Calculated properties

compound, space group, case, method, remark, result, lab value
BiSbTe2Se, R3m, -, LDA+SOC, -, calculated VBM–CBM gap 0.0 eV, -
Hf3Ge2, P4/mbm, -, r²SCAN, -, a-axis length 7.116 Å; lattice parameter c 3.701 Å, "a = 7.06, c = 3.72 Å (U3Si2 type)"
AlBNP, P-6m2, -, PBE+D3(BJ), -, a-axis length 3.158 Å; lattice parameter c 6.524 Å; density 2.439 g/cm3; mean nearest-neighbor separation 1.823 Å; average bond length from P to its 3 closest atoms 1.823 Å, -
FePd, P63/mmc, -, GGA-PBEsol, -, magnetization M 1.6 Bohr magnetons per atom, "FePd (alloy, Fm-3m): saturation moment per atom = 1.685 μB (magnetic induction)"
(010) WPSb surface, Cmc2_1, 12.1 Å film, GGA-PBEsol, -, calculated VBM–CBM gap 0.0 eV, -
(010) TaNbCN surface, Pmm2, 11.0 Å film, GGA-PBEsol, -, mean nearest-neighbor separation 2.141 Å; slab thickness d between the centres of the outermost atoms 9.096 Å; shortest nearest-neighbor distance 2.056 Å, -
(001) MgC2 surface, I4/mmm, 11.2 Å film, r²SCAN, -, ionization potential (IP) 7.0 eV, -
GeBiSbTe4, -, "point defect Bi_Te^{×} (next to 3 Bi) in a sheet, 28-atom cell", GGA-PBE, doubtful, total magnetization of the cell 0.299 μ_B; largest atomic spin magnetic moment 0.047 μ_B, -
(11-20) Ag2BrI surface, R3m, 8.9 Å film, HSE06@PBE, -, ionization potential (IP) 6.7 eV, -
HfSc3N4, Pm-3m, -, r²SCAN, -, bulk elastic modulus 234 GPa, -
(100) CaZn2Ge2 surface, P4/nmm, 6.3 Å film, GGA-PBEsol, -, density of states within about 0.2 eV of the Fermi energy 0.420 states/eV per atom, -
YGaO3, R-3c, -, GGA-PBEsol, -, CBM effective mass 0.51 m0, -
(11-20) CuPt-type Ga2AsSb surface, -, 4.2 Å film, GGA-PBEsol, -, surface energy γ 0.5 J/m², -
MgZnRh4O8, F-43m, "point defect Mg_Rh^{×}, 28-atom cell, from the pure elements", SevenNet-0 (machine-learned potential), -, defect formation enthalpy ΔHf -4.6 eV, -
Al5P2As3, R3m, "point defect Li_i^{×}, 40-atom cell, from the pure elements", GGA-PBEsol, -, defect formation enthalpy ΔHf 0.1 eV, -
t-ZrO2, -, -, HSE06@PBE, -, calculated smallest direct gap 6.205 eV, "ZrO2 (tetragonal, P42/nmc): smallest direct gap = 5.87 eV (film, nanostructure, 5 nm layers in Al2O3 nanolaminate, Al2O3 absorption subtracted, optical transmission and reflection)"